Calculated properties

With AIREBO (force field), we obtain for C (Fd$\bar{3}$m) (-2% biaxial strain in the (001) plane) an atomic volume of 5.4 Å^3/atom. As measured, unstrained C (Fd-3m) has a volume of 5.67 Å³/atom (diffraction).
With rev-vdW-DF2, we obtain for SnZnS2 (P-6m2) (at 1 GPa) a volume strain ε$_{V}$ of -4.704 %.
Calculations on Bi1 Ga1 Ru3 Y1 (P$\bar{6}$m2) with r2SCAN yield a D(E) averaged from about 0.2 eV below to about 0.2 eV above E$_{F}$ of 0.771 states/eV per atom and a largest on-site spin moment of 0.621 Bohr magnetons.
With PBEsol, we obtain for Co1 Mn2 Ni1 P2 (P2$_{1}$/m) a magnetic moment of 0.84 μ_B/atom.
Calculations on O6 Pb2 Sc1 Ta1 (Pmm2) (-3% uniaxial strain along [100], other dimensions held) with r2SCAN yield a mean nearest-neighbour distance of 2.035 angstrom, a smallest first-neighbour distance of tantalum of 1.851 angstrom and a longest Ta–X distance (X = first-shell neighbor) of 1.976 angstrom.
With PBE, we obtain for In1 N4 Sc2 Y1 (I$\bar{4}$m2) (+1% biaxial strain in the (001) plane) (remark: doubtful) a hole eff. mass (directional harmonic avg.) of 0.335 m0.
Calculations on C3 Ge1 Si4 (Amm2) (+0.8% uniaxial strain along [010]) with optB88-vdW yield a D(E) averaged from about 0.2 eV below to about 0.2 eV above E$_{F}$ of 0.102 states/eV per atom.
With bond-order (force field), we obtain for zinc-blende GaAs (+4.5% uniaxial strain along [110]) (remark: without LO-TO splitting) a top zone-centre optical mode of 298 cm⁻¹. Experiment gives unstrained GaAs (F-43m) a highest zone-centre phonon of 269 cm⁻¹ (far-infrared ellipsometry).
Calculations on O6 Pb2 Sn1 Ti1 (R3m) with PBE yield an enthalpy of formation of -1.72 eV/atom.
With PBE+U, we obtain for F5 Mn1 V1 (C2/c) an enthalpy of formation of -3.12 eV/atom.
Calculations on Mn1 P1 Se3 (R$\bar{3}$) (at 2 GPa) with rSCAN yield a largest on-site spin moment of 4.202 Bohr magnetons. When Mn1 P1 Se3 (R-3) at ambient pressure is measured, the ordered moment is 3.6 μB (for Mn, 1.5 K, neutron powder diffraction).
Calculations on Zn2RuPt (P4/mmm) (at 2 GPa) with vdW-DF-cx yield a computed band gap of 0.00 eV.
Calculations on Li4SrSe2Br2 (P4/mmm) (+0.75% uniaxial strain along [110]) with PW91 yield a hole eff. mass (directional harmonic avg.) of 0.845 m0.
With PET-OMat-S (machine-learned potential), we obtain for NaAlSi (P4/nmm) (+1% biaxial strain in the (110) plane) a strain energy E$_{s}$ of 0.853 meV per atom and a mean biaxial stress (tension positive) of 0.624 GPa.
With rev-vdW-DF2, we obtain for ordered PbS$_{0.5}$Se$_{0.5}$ (P4/nmm) (started as P4/nmm) an atomic volume of 28.0 Å^3/atom.
Calculations on As3 Ga1 In2 (P3m1) (+3% biaxial strain in the (0001) plane) with WC (remark: doubtful: the gap is so narrow that the bands may be crossed or inverted) yield a computed band gap of 0.07 eV.